{"formula": "HfNbO8TaTi", "sg": "No. 2", "xc": "AM05", "remark": "doubtful", "volume per atom [Å3/atom]": 12}
{"formula": "AgTi2", "sg": "No. 139", "xc": "MACE-MPA-0 (machine-learned potential)", "volume per atom [Å3/atom]": 17}
{"formula": "Al4TaTi", "sg": "No. 38", "xc": "SevenNet-l3i5 (machine-learned potential)", "volume per atom [Å3/atom]": 16}
{"formula": "Zn2PI", "sg": "P3m1", "xc": "PBEsol", "volume per atom [Å3/atom]": 25}
{"formula": "NZr", "sg": "No. 194", "xc": "PET-OMat-S (machine-learned potential)", "volume per atom [Å3/atom]": 12, "experimental value": "NZr (Fm-3m): volume = 11.99 Å³/atom (diffraction)"}
{"formula": "rocksalt FNa", "sg": "No. 225", "xc": "revPBE", "volume per atom [Å3/atom]": 14, "experimental value": "volume = 12.44 Å³/atom (303 K, diffraction)"}
{"formula": "BrNb4P", "sg": "No. 99", "xc": "PBE", "volume per atom [Å3/atom]": 20}
{"formula": "SnGe2SSe2", "sg": "P3m1", "xc": "PET-OMAD-S (machine-learned potential)", "volume per atom [Å3/atom]": 23}
{"formula": "Cr2MoSi", "sg": "Ama2", "xc": "PBE", "volume per atom [Å3/atom]": 13}
{"formula": "Al4As6Ga3P", "sg": "No. 8", "xc": "GFN1-xTB (tight binding)", "volume per atom [Å3/atom]": 22}
{"formula": "AlInN8Sc6", "sg": "No. 8", "xc": "PET-MAD-S 1.6 (machine-learned potential)", "volume per atom [Å3/atom]": 11}
{"formula": "Al2O4Zn spinel", "sg": "No. 227", "xc": "MACE-MPA-0+D3(BJ) (machine-learned potential)", "volume per atom [Å3/atom]": 10, "experimental value": "volume = 9.44 Å³/atom (diffraction)"}